Q: What does the learned potential PET-OMATPES, at its own relaxed structure and not DFT's give for Li2MnO6H6 (space group R3, #146)?
A: The volume V after geometry optimisation with a machine-learned force field is 6.92 Å³ per atom, the MLFF-predicted E_form after MLFF relaxation is -1.481 eV atom⁻¹ and the MLIP energy above competing phases (MLIP-relaxed structures) is 48 meV per atom.

Q: What does the learned potential PET-MAD, at its own relaxed structure and not DFT's give for Ca3La2Sb4 (space group P-3m1, #164)?
A: The volume V after geometry optimisation with a machine-learned force field is 37.32 Å³ per atom, the MLFF-predicted E_form after MLFF relaxation is -1.183 eV atom⁻¹ and the MLIP energy above competing phases (MLIP-relaxed structures) is 171 meV per atom.

Q: What does the learned potential PET-OMATPES, at its own relaxed structure and not DFT's give for W3Ni3Si2C (space group P-62m, #189)?
A: The volume V after geometry optimisation with a machine-learned force field is 11.81 Å³ per atom, the MLFF-predicted E_form after MLFF relaxation is -0.037 eV atom⁻¹ and the MLIP energy above competing phases (MLIP-relaxed structures) is 306 meV per atom.

Q: What does the learned potential PET-OMATPES, at its own relaxed structure and not DFT's give for Cs3VAs2 (space group C2/c, #15)?
A: The volume V after geometry optimisation with a machine-learned force field is 41.13 Å³ per atom, the MLFF-predicted E_form after MLFF relaxation is -0.526 eV atom⁻¹ and the MLIP energy above competing phases (MLIP-relaxed structures) is 25 meV per atom.

Q: What does the learned potential PET-MAD, at its own relaxed structure and not DFT's give for MoGeAs (space group Immm)?
A: The volume V after geometry optimisation with a machine-learned force field is 17.20 Å³ per atom, the MLFF-predicted E_form after MLFF relaxation is -0.072 eV atom⁻¹ and the MLIP energy above competing phases (MLIP-relaxed structures) is 149 meV per atom.

Task: estimate the the learned potential PET-OMATPES, at its own relaxed structure and not DFT's result for V3AsTe3 (space group P63/m).
Answer: volume V after geometry optimisation with a machine-learned force field 25.21 Å³ per atom, MLFF-predicted E_form after MLFF relaxation -0.572 eV atom⁻¹ and MLIP energy above competing phases (MLIP-relaxed structures) 27 meV per atom

Q: What does the learned potential PET-OMATPES, at its own relaxed structure and not DFT's give for Ta6Ni6Os8Be9 (space group Fm-3m, #225)?
A: The volume V after geometry optimisation with a machine-learned force field is 12.26 Å³ per atom, the MLFF-predicted E_form after MLFF relaxation is -0.266 eV atom⁻¹ and the MLIP energy above competing phases (MLIP-relaxed structures) is 205 meV per atom.

Task: estimate the the learned potential PET-OMATPES, at its own relaxed structure and not DFT's result for VWC2 (space group P3m1, #156).
Answer: volume V after geometry optimisation with a machine-learned force field 9.70 Å³ per atom, MLFF-predicted E_form after MLFF relaxation -0.302 eV atom⁻¹ and MLIP energy above competing phases (MLIP-relaxed structures) 66 meV per atom

Q: What does the learned potential PET-OMATPES, at its own relaxed structure and not DFT's give for Ti3Ni2Be3Si (space group P-62m, #189)?
A: The volume V after geometry optimisation with a machine-learned force field is 12.19 Å³ per atom, the MLFF-predicted E_form after MLFF relaxation is -0.337 eV atom⁻¹ and the MLIP energy above competing phases (MLIP-relaxed structures) is 208 meV per atom.

Q: What does the learned potential PET-MAD, at its own relaxed structure and not DFT's give for Hf4Re3Ir2Be3 (space group P63/mmc, #194)?
A: The volume V after geometry optimisation with a machine-learned force field is 15.39 Å³ per atom, the MLFF-predicted E_form after MLFF relaxation is -0.534 eV atom⁻¹ and the MLIP energy above competing phases (MLIP-relaxed structures) is 113 meV per atom.

Task: estimate the the learned potential PET-MAD, at its own relaxed structure and not DFT's result for ZnSiO3 (space group Cmme).
Answer: volume V after geometry optimisation with a machine-learned force field 13.94 Å³ per atom, MLFF-predicted E_form after MLFF relaxation -2.454 eV atom⁻¹ and MLIP energy above competing phases (MLIP-relaxed structures) 45 meV per atom
In experiments on ZnSiO3 (C2/c), the volume is 11.05 Å³/atom (diffraction). In experiments on ZnSiO3 (phase not stated), the formation enthalpy is -1260 kJ/mol (298 K).

Task: estimate the the learned potential PET-MAD, at its own relaxed structure and not DFT's result for Cs3Pb2F11 (space group I4/mmm, #139).
Answer: volume V after geometry optimisation with a machine-learned force field 22.86 Å³ per atom, MLFF-predicted E_form after MLFF relaxation -2.567 eV atom⁻¹ and MLIP energy above competing phases (MLIP-relaxed structures) 10 meV per atom

Task: estimate the the learned potential PET-MAD, at its own relaxed structure and not DFT's result for Ca7As3 (space group P63mc).
Answer: volume V after geometry optimisation with a machine-learned force field 29.79 Å³ per atom, MLFF-predicted E_form after MLFF relaxation -1.017 eV atom⁻¹ and MLIP energy above competing phases (MLIP-relaxed structures) 20 meV per atom

Task: estimate the the learned potential PET-OMATPES, at its own relaxed structure and not DFT's result for CuNiMn6O12 (space group R-3, #148).
Answer: volume V after geometry optimisation with a machine-learned force field 9.50 Å³ per atom, MLFF-predicted E_form after MLFF relaxation -1.790 eV atom⁻¹ and MLIP energy above competing phases (MLIP-relaxed structures) 79 meV per atom

Task: estimate the the learned potential PET-OMat, at its own relaxed structure and not DFT's result for NdRhPd5Pb (space group Immm, #71).
Answer: volume V after geometry optimisation with a machine-learned force field 17.67 Å³ per atom, MLFF-predicted E_form after MLFF relaxation -0.405 eV atom⁻¹ and MLIP energy above competing phases (MLIP-relaxed structures) 89 meV per atom

Q: What does the learned potential PET-MAD, at its own relaxed structure and not DFT's give for Li2LuAlO4 (space group I-42m, #121)?
A: The volume V after geometry optimisation with a machine-learned force field is 10.15 Å³ per atom, the MLFF-predicted E_form after MLFF relaxation is -2.992 eV atom⁻¹ and the MLIP energy above competing phases (MLIP-relaxed structures) is 92 meV per atom.

Task: estimate the the learned potential PET-OMATPES, at its own relaxed structure and not DFT's result for Ce2Mn2Zn6Al9 (space group R-3m, #166).
Answer: volume V after geometry optimisation with a machine-learned force field 16.85 Å³ per atom, MLFF-predicted E_form after MLFF relaxation -0.293 eV atom⁻¹ and MLIP energy above competing phases (MLIP-relaxed structures) 62 meV per atom

Q: What does the learned potential PET-OMATPES, at its own relaxed structure and not DFT's give for W2Co2SiB (space group Cmcm, #63)?
A: The volume V after geometry optimisation with a machine-learned force field is 11.14 Å³ per atom, the MLFF-predicted E_form after MLFF relaxation is -0.183 eV atom⁻¹ and the MLIP energy above competing phases (MLIP-relaxed structures) is 182 meV per atom.

Q: What does the learned potential PET-MAD, at its own relaxed structure and not DFT's give for La4IrP2Te (space group R-3m, #166)?
A: The volume V after geometry optimisation with a machine-learned force field is 29.90 Å³ per atom, the MLFF-predicted E_form after MLFF relaxation is -1.526 eV atom⁻¹ and the MLIP energy above competing phases (MLIP-relaxed structures) is 89 meV per atom.

Task: estimate the the learned potential PET-OMATPES, at its own relaxed structure and not DFT's result for Ni4S3 (space group P-3m1, #164).
Answer: volume V after geometry optimisation with a machine-learned force field 14.62 Å³ per atom, MLFF-predicted E_form after MLFF relaxation -0.303 eV atom⁻¹ and MLIP energy above competing phases (MLIP-relaxed structures) 125 meV per atom

Task: estimate the the learned potential PET-OMATPES, at its own relaxed structure and not DFT's result for CeNiRu (space group Pnma, #62).
Answer: volume V after geometry optimisation with a machine-learned force field 17.20 Å³ per atom, MLFF-predicted E_form after MLFF relaxation -0.215 eV atom⁻¹ and MLIP energy above competing phases (MLIP-relaxed structures) 169 meV per atom

Task: estimate the the learned potential PET-MAD, at its own relaxed structure and not DFT's result for Sr2PtGe2O7 (space group C2/c, #15).
Answer: volume V after geometry optimisation with a machine-learned force field 14.48 Å³ per atom, MLFF-predicted E_form after MLFF relaxation -2.147 eV atom⁻¹ and MLIP energy above competing phases (MLIP-relaxed structures) 46 meV per atom

Q: What does the learned potential PET-MAD, at its own relaxed structure and not DFT's give for K4CuO3 (space group R-3m, #166)?
A: The volume V after geometry optimisation with a machine-learned force field is 23.26 Å³ per atom, the MLFF-predicted E_form after MLFF relaxation is -1.107 eV atom⁻¹ and the MLIP energy above competing phases (MLIP-relaxed structures) is 110 meV per atom.

Q: What does the learned potential PET-MAD, at its own relaxed structure and not DFT's give for ZnS3 (space group P-421m)?
A: The volume V after geometry optimisation with a machine-learned force field is 26.22 Å³ per atom, the MLFF-predicted E_form after MLFF relaxation is -0.367 eV atom⁻¹ and the MLIP energy above competing phases (MLIP-relaxed structures) is 131 meV per atom.